Computed values

Crystal  Symmetry  Case  experimental value  Method  Result
4H-Ag  P63/mmc  -  a = 2.886, c = 10 Å (diffraction); Ag (Fm-3m): density = 10.5 g/cm³ (pure)  DFT-PBEsol  lattice constant a 2.872 Å; lattice constant c 9.335 Å; density 10.75 g/cm³; mean distance to the nearest neighbour 2.863 Å; shortest distance between two atoms 2.863 Å
Al2 As2 Ga1 P1  Pm, #6  -  -  DFT-PBE  lattice constant a 6.933 Å; lattice constant b 4.002 Å; lattice constant c 9.796 Å
NiFe  Cccm  -  NiFe (tetrataenite, P4/mmm): density = 8.275 g/cm³ (calculated from cell)  DFT-PBE  lattice constant a 5.025 Å; lattice constant b 7.233 Å; lattice constant c 4.996 Å; density 8.379 g/cm³; mean distance to the nearest neighbour 2.498 Å; shortest distance between two atoms 2.498 Å
Al6 Pt6 W1  Cm, #8  -  -  DFT-PBEsol  lattice constant a 10.38 Å; lattice constant b 7.699 Å; lattice constant c 6.365 Å
Ge5 Si1  R3, #146  -  -  DFT-PBE  lattice constant a 6.969 Å; lattice constant c 19.92 Å
Ga1 In1 Sb2  P3m1, #156  point defect Sn$_\text{Sb}$ (next to 1 Ga and 3 In), doped with 5.56% tin  -  DFT-PBE  lattice constant a 4.521 Å; lattice constant c 7.516 Å; mean distance from the doped site to its 4 nearest neighbours 2.769 Å; change in volume per atom 0.006 %
LaCuSbO  P4/nmm  -  -  DFT-PBE  lattice constant a 4.088 Å; lattice constant c 9.988 Å
A15 Mo$_3$Si  -  point defect As$_\text{Si}$, substituted fraction x = 1/8  -  DFT-PBE  lattice constant a 4.908 Å; mean distance from the doped site to its 12 nearest neighbours 2.764 Å; change in volume per atom 0.399 %
Mg1 N2 Si1  R3m, #160  -  Mg1 N2 Si1 (Pna21): density = 3.12 g/cm³ (X-ray density, X-ray powder diffraction)  DFT-PBE  lattice constant a 3.098 Å; lattice constant c 15.98 Å; density 3.015 g/cm³; mean distance to the nearest neighbour 1.794 Å; shortest distance between two atoms 1.645 Å
O6 Si2 Sn1  C2, #5  -  -  DFT-PBE  lattice constant a 9.352 Å; lattice constant b 4.962 Å; lattice constant c 5.763 Å; density 3.364 g/cm³; mean distance to the nearest neighbour 1.676 Å; mean distance from Sn to its 4 nearest neighbours 1.947 Å
Hg1 S1 Se1 Zn1  P3m1, #156  point defect N$_\text{Se}$, substituted fraction x = 1/9  -  DFT-PBEsol  lattice constant a 3.998 Å; lattice constant c 6.647 Å; mean distance from the doped site to its 4 nearest neighbours 2.018 Å; change in volume per atom -3.752 %
Mo1 Re1 Se4  Cm, #8  -  -  PBE+D3(BJ)  lattice constant a 12.93 Å; lattice constant b 3.233 Å; lattice constant c 5.686 Å; density 8.458 g/cm³; mean distance to the nearest neighbour 2.513 Å; β of the conventional cell 98.76 °
PdAu  -  (11-20) film, about 7 Å thick ({110} on the underlying cubic axes)  -  DFT-PBE  lattice constant a 4.933 Å; lattice constant b 4.975 Å; mean distance to the nearest neighbour 2.782 Å; height between the outermost atoms 5.741 Å
N3 Sc2 Y1  P2/m, #10  -  -  DFT-PBE  lattice constant a 5.706 Å; lattice constant b 3.296 Å; lattice constant c 8.068 Å
Al9 Au1 Ca1 Co1  P-6m2, #187  -  -  DFT-PBEsol  lattice constant a 8.042 Å; lattice constant c 3.876 Å
Hg2 S3 Zn1  P3m1, #156  -  -  DFT-PBE  lattice constant a 4.099 Å; lattice constant c 10.15 Å